Simulation summary

YSc2GaN4 (Cmmm)
functional: LDA
hole mass (harmonic mean over directions): 0.343 m_e

TiNb2Ru3 (P4/mmm)
functional: MACE-MPA-0 (machine-learned potential)
volume: 15.5 Å³ per atom

body-centered cubic Rb
functional: MACE-MPA-0 (machine-learned potential)
volume: 88.4 Å³ per atom
experimental value: volume 88.23 Å³/atom (77 K, diffraction)

SnGe4C (I-4m2, tetragonal)
functional: PET-OMAD-S (machine-learned potential)
volume: 20.3 Å³ per atom